DFT results

crystal & symmetry & system & theory & remark & result & measured \\
\hline
monoclinic IrCo$_3$Te$_8$ & C2/m, #12 & - & HSE06 hybrid DFT & - & density of states within about 0.4 eV of the Fermi level 0.362 states/eV per atom & - \\
tetragonal Sc$_4$ZrCu & P4/mmm, #123 & neutral point defect $\mathrm{Sc_{Zr}}$, vs. pure elements, 24 atoms/cell & r2SCAN meta-GGA & - & formation energy 0.1 eV & - \\
tetragonal Sc$_2$HfInC & P4/mmm, #123 & neutral point defect $\mathrm{Hf_{In}}$, vs. pure elements, 30 atoms/cell & r2SCAN meta-GGA & - & formation energy 3.2 eV & - \\
hexagonal La$_5$Sn$_3$I & P6$_3$/mcm, #193 & point defect $\mathrm{Te_{I}}$, site fraction 1/4 & PET-MAD-S 1.6 (machine-learned potential) & - & substitution energy -0.5 eV & - \\
tetragonal Mo$_2$RhPt & P4/mmm, #123 & neutral point defect $\mathrm{B_{i}}$, vs. pure elements, 32 atoms/cell & rev-vdW-DF2 & doubtful: it includes the strain energy of another functional's geometry & formation energy 0.8 eV & - \\
orthorhombic In$_2$Te & Cmcm, #63 & (100) surface plane, 8.7 Å slab & DFT-LDA & - & work function 4.4 eV & - \\
NaBi3O4Br2 & Amm2 & (110) surface, 5.9 Å film & r2SCAN meta-GGA & - & computed band gap 2.6 eV & - \\
orthorhombic Y$_6$RuRh$_5$ & Cmmm, #65 & - & r2SCAN+SOC & - & computed band gap 0.0 eV & - \\
rhombohedral YCd$_2$SbO$_6$ & R3, #146 & point defect $\mathrm{Mo_{Sb}}$, site fraction 1/4 & r2SCAN meta-GGA & - & lattice constant a 5.596 Å; lattice constant c 14.53 Å; mean distance from the doped site to its 6 nearest neighbours 1.979 Å; change in volume per atom -0.198 % & - \\
MAX-phase Ti$_2$GaN & - & point defect $\mathrm{C_{N}}$, doped with 25% carbon & DFT (PBEsol) & - & density of states within about 0.4 eV of the Fermi level 0.418 states/eV per atom & - \\
In3Al5P6Sb2 & Cm & neutral Cu interstitial, 48-atom cell, from the pure elements & mBEEF & doubtful: it includes the strain energy of another functional's geometry & formation energy 1.2 eV & - \\
W3MoS5Te3 & P3m1 & Sb substituting for W (site 1 of 3), 1 in 9 & rVV10 & - & substitution energy 3.9 eV & - \\
tetragonal Hg$_2$Zn$_3$S$_4$Se & I$\bar{4}$m2, #119 & (100) surface plane, 3.9 Å slab & HISS+SOC & - & computed band gap 3.1 eV & - \\
W2C & P-31m & (11-20) surface, 7.8 Å film & r2SCAN+SOC & - & density of states within about 0.2 eV of the Fermi level 0.608 states/eV per atom & - \\
tetragonal VPt & P4/mmm, #123 & - & r2SCAN meta-GGA & - & lattice constant a 2.684 Å; lattice constant c 3.887 Å; density 14.59 g/cm³; mean distance to the nearest neighbour 2.684 Å; shortest distance between two atoms 2.684 Å & a = 2.694, c = 3.88 Å (diffraction) \\
orthorhombic FePt$_3$Ni$_2$ & Cmmm, #65 & neutral point defect $\mathrm{V_{Ni}}$ (site 2 of 3), 36-atom supercell & DFT (PBEsol) & - & density of states within about 0.4 eV of the Fermi level 1.250 states/eV per atom; spin polarisation near the Fermi level -29.01 %; net spin moment of the cell 31.41 μB; largest spin moment on one atom 3.060 μB & - \\
trigonal V$_3$CrAl$_2$C$_2$ & P3m1, #156 & (11$\bar{2}$0) surface plane, 7.2 Å slab & DFT (PBEsol) & - & mean distance to the nearest neighbour 2.094 Å; distance between the film's outermost nuclei 5.917 Å; shortest distance between two atoms 1.844 Å & - \\
monoclinic FeCr$_2$S$_4$ & C2/m, #12 & (001) surface plane, 5.1 Å slab & r2SCAN meta-GGA & - & surface energy 1.4 J/m² & - \\
hexagonal AlGa$_7$B$_{16}$ & P6/mmm, #191 & - & r2SCAN meta-GGA & - & volume 9 Å³ per atom & - \\
CaZrO3 & R-3 & (10-11) surface, 9.2 Å film & LAK & - & ionization energy 5.5 eV & - \\
rhombohedral Au$_6$AgSn$_8$ & R$\bar{3}$, #148 & (0001) surface plane, 12.5 Å slab & r2SCAN meta-GGA & - & mean distance to the nearest neighbour 2.816 Å; distance between the film's outermost nuclei 10.20 Å; shortest distance between two atoms 2.756 Å & - \\
monoclinic ScInAl$_4$N$_6$ & Cm, #8 & - & PET-OMAD-S (machine-learned potential) & - & volume 12 Å³ per atom & - \\
monoclinic YIrO$_5$ & C2/c, #15 & point defect $\mathrm{F_{O}}$ (site 1 of 3), site fraction 1/20 & r2SCAN meta-GGA & - & density of states within about 0.4 eV of the Fermi level 0.513 states/eV per atom & - \\
wurtzite ZnO & P63mc & Rh substituting for Zn, 1 in 18 & PBEsol+DMFT & - & largest lasting moment of a d shell in the paramagnet 2.653 μB; largest instantaneous moment of a d shell 2.709 μB & - \\
monoclinic IrSi & P2$_1$/c, #14 & (010) surface plane, 11.4 Å slab & HSE06 hybrid DFT & doubtful: it includes the strain energy of another functional's geometry & surface energy 2.4 J/m² & - \\
monoclinic Li$_{10}$CuAgO$_8$ & C2/m, #12 & - & DFT (PBEsol) & - & bulk modulus 82 GPa & - \\
cubic LiZrRhPb & F$\bar{4}$3m, #216 & (110) surface plane, 13.7 Å slab & DFT-LDA & - & computed band gap 0.0 eV & - \\
orthorhombic NaLaHf$_2$O$_6$ & Imm2, #44 & neutral point defect $\mathrm{La_{Hf}}$, vs. pure elements, 30 atoms/cell & DFT (PBEsol) & - & formation energy 4.5 eV & - \\
TiV2C2 & Immm & N substituting for C, 25% N & DFT-LDA & - & density of states within about 0.4 eV of the Fermi level 0.426 states/eV per atom & - \\
monoclinic BaLaCuS$_3$ & P2$_1$/m, #11 & (010) surface plane, 4.1 Å slab & HSE12s & - & computed band gap 2.8 eV & - \\
pyrite-type SiN$_2$ & - & (001) surface plane, 6.7 Å slab & r2SCAN meta-GGA & - & surface energy 2.5 J/m² & - \\
tetragonal Pt$_3$Cu$_2$ & P4/m, #83 & (110) surface plane, 17.2 Å slab & r2SCAN meta-GGA & - & mean distance to the nearest neighbour 2.620 Å; distance between the film's outermost nuclei 16.20 Å; shortest distance between two atoms 2.508 Å & - \\